First-principles data

Nb<sub>2</sub>Ru<sub>5</sub>Co in No. 47
functional: PET-OMat-S (machine-learned potential)
volume: 14.4 Å^3/atom

MgPb<sub>2</sub>Sn<sub>2</sub>S<sub>5</sub> in No. 160
functional: DFT (PBEsol)
volume: 23.3 Å^3/atom

Ni5PtAl2 in I4/mmm
functional: EAM (force field)
volume: 12.4 Å^3/atom

Fe<sub>2</sub>Co<sub>4</sub>AlSi in No. 129
functional: DFT (r2SCAN)
volume: 11.1 Å^3/atom

Ga<sub>2</sub>Se<sub>3</sub> in No. 169, (10-10) plane strained biaxially by +1%
functional: DFT (r2SCAN)
volume: 25.7 Å^3/atom
experimental value: unstrained Ga2Se3 (Cc): volume = 24.56 Å³/atom (diffraction)

PtPdV6Si4 in Pm
functional: DFT (PBEsol)
volume: 13.2 Å^3/atom

Cr<sub>6</sub>Al<sub>2</sub>GaB<sub>6</sub> in No. 12
functional: DFT (PBEsol)
volume: 9.3 Å^3/atom

CdHg4Se5 in I-4, -4.5% biaxial strain in the (001) plane
functional: DFT (r2SCAN)
volume: 28.7 Å^3/atom

MoGe<sub>2</sub> in No. 180, (0001) plane strained biaxially by +1.5%
functional: hybrid DFT (HSE06)
volume: 15.1 Å^3/atom
experimental value: unstrained MoGe2 (Pnma): volume = 15.65 Å³/atom (diffraction)

Zr<sub>4</sub>C<sub>2</sub>NO in No. 74
functional: DFT (r2SCAN)
volume: 12.6 Å^3/atom

Mo<sub>3</sub>Ru<sub>4</sub>Co in No. 35
functional: r2SCAN+rVV10
volume: 13.9 Å^3/atom

NaCrSe<sub>2</sub> in No. 164, under an applied pressure of 4.5 GPa
functional: DFT-LDA
volume: 18.3 Å^3/atom
experimental value: NaCrSe2 (R-3m) at ambient pressure: volume = 20.34 Å³/atom (4 K, diffraction)

TiRuPtAl in No. 119
functional: DFT (PBEsol)
volume: 14.2 Å^3/atom

LaPtGe<sub>2</sub> in No. 63, +2.4% [010] uniaxial strain
functional: SevenNet-l3i5 (machine-learned potential)
volume: 21.7 Å^3/atom

Ti<sub>4</sub>CrN<sub>4</sub> in No. 87
functional: hybrid DFT (HSE06)
remark: doubtful
volume: 10.3 Å^3/atom

zincblende MnTe
functional: DFT (PBEsol)
remark: not the ground state
volume: 30.3 Å^3/atom
experimental value: MnTe (P63/mmc): volume = 25.25 Å³/atom (diffraction)

scheelite-type PbWO<sub>4</sub>
functional: hybrid DFT (HSE06)
volume: 15.3 Å^3/atom
experimental value: volume = 15.04 Å³/atom (290 K, diffraction)

CuIn2BiSe2 in I-4m2
functional: DFT (PBEsol)
volume: 28.3 Å^3/atom

Co<sub>5</sub>WSi<sub>4</sub> in No. 123
functional: r2SCAN+rVV10
volume: 10.9 Å^3/atom

FeSi in No. 14
functional: SevenNet-l3i5 (machine-learned potential)
volume: 11.0 Å^3/atom

Y2OS2 in P4/nmm
functional: rVV10
volume: 20.9 Å^3/atom
experimental value: Y2OS2 (P21/c): volume = 19.20 Å³/atom (293 K, diffraction)

Ba2CuPd3Zn4 in C222
functional: DFT (r2SCAN)
volume: 20.9 Å^3/atom

Hf<sub>2</sub>PtSe<sub>3</sub>Te<sub>3</sub> in No. 8, +0.8% [100] uniaxial strain
functional: HSE06+D3
volume: 26.7 Å^3/atom

PbSn4S2Te3 in I4/mmm
functional: hybrid DFT (HSE06)
volume: 30.0 Å^3/atom